Formula & Space group & Case & measured & Method & Remark & Result \\
\hline
GaHf$_{2}$N & #194 & - & - & r2SCAN & - & shear modulus 112 GPa; Young's modulus 276 GPa \\
Ho2Rh3Si5 & Ibam & - & - & r2SCAN & - & volume 16.2 Å³/atom \\
L12 AlFe$_{3}$ & #221 & - & - & r2SCAN & - & volume 12.1 Å³/atom \\
ordered GaTe$_{0.5}$S$_{0.5}$ & #187 & - & - & r2SCAN+rVV10 & - & calculated band gap 0.29 eV \\
Ca$_{3}$SiO & #62 & - & volume 20.98 Å³/atom (diffraction) & r2SCAN+rVV10 & - & volume 20.6 Å³/atom \\
Zr$_{3}$Mg & #221 & - & - & r2SCAN & - & density 5.51 g/cm³; energy above competing phases 56 meV/atom; cohesive energy 4.65 eV/atom; states at Fermi level 0.96 per eV per atom \\
double perovskite YBa$_{2}$SbO$_{6}$ & #225 & - & - & HSE06 & - & calculated least direct gap 5.83 eV; calculated band gap with spin-orbit coupling 5.83 eV; density 6.48 g/cm³; energy above competing phases -95 meV/atom \\
Pt$_{10}$Zr$_{7}$ & #64 & (1 0 0) surface plane & - & r2SCAN & - & surface energy 2.02 J/m2 \\
ordered Cd$_{0.8}$Zn$_{0.2}$O & #160 & - & Cd0.8Zn0.2O (alloy, Fm-3m): optical gap 2.52 eV (film, Optical gap) & r2SCANh & - & calculated band gap 0.83 eV \\
AuRhLa$_{2}$ & #11 & - & - & r2SCAN & - & magnetic moment 0.00 μB/atom \\
Sn2As2Te5 & P-3m1 & (0001) surface & - & HSE06, as a correction to r2SCAN+rVV10 & - & ionisation energy by HSE06 at the most stable face 4.62 eV; electron affinity by HSE06 4.33 eV \\
PdRh$_{36}$Ni$_{23}$La$_{12}$ & #187 & - & - & r2SCAN & - & volume 16.1 Å³/atom \\
NiCoY & #74 & (0 1 1) surface plane & - & r2SCAN & - & work function 2.93 eV \\
Al$_{2}$SrTe$_{4}$ & #97 & (1 0 0) surface plane & - & r2SCAN+rVV10 & - & ionization potential 5.83 eV \\
scheelite-type ScVO4 & I41/a & Sc on V's site & - & r2SCAN, against HSE06's band edges & - & defect's donor level, below the conduction-band bottom 3.10 eV; defect's acceptor level, above the valence-band top 1.37 eV; defect's deepest level, from the nearer band edge 1.37 eV \\
fcc Sr & - & NM calculation & - & r2SCAN+rVV10 & - & formation energy 0.01 eV/atom \\
beta-Rh$_{2}$As & - & C interstitial (C$_\text{i}$) & - & r2SCAN & - & binding energy of one added C atom -2.06 eV; volume that one added C atom takes up 16.9 Å³; change of the cell's net moment with one C atom added 0.00 μB \\
InPdCa & #189 & neutral Ca monovacancy (VCa) & - & r2SCAN & - & change of the net moment by a vacancy 0.00 μB \\
Zr$_{2}$HfN$_{2}$ & #164 & - & - & r2SCAN & - & formation energy -1.54 eV/atom \\
Au$_{16}$CrY$_{15}$ & #225 & - & - & PBEsol & - & density 10.69 g/cm³; energy above competing phases 82 meV/atom; states at Fermi level 0.60 per eV per atom \\
MgCu2 & Fd-3m & - & formation enthalpy -35.1 kJ/mol (cubic, 298 K) & r2SCAN & - & formation energy -0.13 eV/atom \\
TmSm$_{3}$O$_{6}$ & #148 & - & - & HSE06 & 4f levels left out & calculated band gap 5.66 eV \\
NiSeO$_{3}$ & #62 & - & ordered moment 2.11 μB (for Ni, 2.3 K, neutron powder diffraction) & r2SCAN+U & - & largest atomic moment 1.71 μB; magnetisation 0.00 T; lead of parallel spins over the best other order -19 meV per magnetic atom \\
CuBa$_{2}$S$_{3}$ & #62 & (0 1 2) surface plane & - & r2SCAN & - & surface energy 0.45 J/m2 \\